Computed values

We ran PET-MAD-S 1.6 (machine-learned potential) on a neutral C interstitial in AlCu (space group R-3m) (32-atom cell, Al-rich) and found that its ΔEf is 1.8 eV.

We ran DFT-HSE06 on a thin film exposing the (110) face of SnPtTe4 (around 11 Å thick, {100} surface in the parent cubic setting, substitutional Ti on the outermost Pt sites) and found that its calculated minimum direct band gap is 1.016 eV.

We ran PET-OMat-S (machine-learned potential) on W3AlMo2N6 (space group Cm) (remark: doubtful: the cell and its end members may not have kept one structure) and found that its alloy formation enthalpy from the Cm parent compounds WMoN2 and WAlN2 is 12.86 meV/atom.

When a sheet of Ga4Te2SeS (space group Pm) (1 layer) is calculated with DFT-PBE (remark: doubtful: it includes the strain energy of another functional's geometry), the formation energy per atom is -0.5 eV/atom.

When Ni3C (trinickel carbide) (space group R-3c) is calculated with DFT-PBE, the mean density of states in a window of roughly ±0.4 eV centred on EF is 0.587 states/eV per atom.

When cubic perovskite caesium lead bromide is calculated with DFT-PBEsol, the mean atomic volume is 40 Å3/atom. In experiments on it, the volume is 40.45 Å³/atom (diffraction).

When an ultrathin sheet of HfSn3S6Se2 is calculated with rev-vdW-DF2, the ionisation energy is 6.6 eV.

When Sb (elemental antimony) (space group Im-3m) is calculated with DFT-r2SCAN, the bulk modulus K is 65 GPa. As measured, Sb (R-3m) has a bulk modulus of 40.43 GPa (298 K, isothermal).

When the Ti2SiGe(1 0 0) surface (space group Pmn2_1) (5.5 Å thin film) is calculated with DFT-PBEsol, the mean density of states in a window of roughly ±0.2 eV centred on EF is 0.623 states/eV per atom.

When the ZnAl3C3(11-20) surface (space group R3m) (8.4 Å thin film) is calculated with DFT-r2SCAN, the calculated bandgap energy is 0.0 eV.

We ran DFT-PBE on a thin film exposing the (110) face of Fe (elemental iron) (roughly 8 Å in thickness, outermost Fe sites occupied by Ru) and found that its mean density of states in a window of roughly ±0.2 eV centred on EF is 1.296 states/eV per atom, its spin polarisation near the Fermi level is 1.72 % and its maximum site-projected spin moment is 2.513 μB.

When a nitrogen-on-oxygen substitution (N(O)) (next to 1 Hf and 2 Ru) in HfRu2IrO8 (space group Immm) (on 1 of 16 sublattice sites) is calculated with MACE-MPA-0 (machine-learned potential), the substitution energy is 3.5 eV.

We ran DFT (LDA) on α-Si3N4 (space group P31c) (remark: doubtful: it includes the strain energy of another functional's geometry) and found that its formation energy per atom is -1.4 eV/atom. Measurements on it find a formation enthalpy of -850.9 kJ/mol (α).

When the (11-20) surface of PtTe (space group R-3m) (7.9 Å film) is calculated with PET-MAD-S 1.6 (machine-learned potential), the surface energy γ is 0.9 J/m^2.

When rock-salt InN (space group Fm-3m) is calculated with revPBE+D3(BJ) (remark: doubtful: it includes the strain energy of another functional's geometry), the formation energy per atom is 0.2 eV/atom. Experiment gives InN (wurtzite, P63mc) a formation enthalpy of -21 kJ/mol (298 K).

When MgTe (magnesium telluride) (space group P6_3mc) is calculated with DFT-PBEsol, the formation energy per atom is -0.8 eV/atom. Measurements on MgTe (wurtzite, P63mc) find a formation enthalpy of -209.2 kJ/mol (298 K).